How well do first-principles methods describe K2PdCl6 (Fm-3m)?

Lattice constant a
- calculated, PBE: 9.951 Å
- measured: 9.76 Å (cubic)

Volume
- calculated, PET-OMat-S+D3(BJ) (machine-learned potential): 25.18 Å³/atom
- calculated, SevenNet-0+D3(BJ) (machine-learned potential): 24.9 Å³/atom
- calculated, PBE: 27.41 Å³/atom
- calculated, HSE06: 26.83 Å³/atom
- measured: 24.86 Å³/atom (diffraction)

Formation energy
- calculated, HSE06: -1.249 eV/atom
- calculated, PBE: -1.203 eV/atom
- measured: -1187 kJ/mol, or -1.367 eV/atom (formation enthalpy, single crystal, 298 K)
- measured: -1188 kJ/mol, or -1.368 eV/atom (formation enthalpy, 298 K)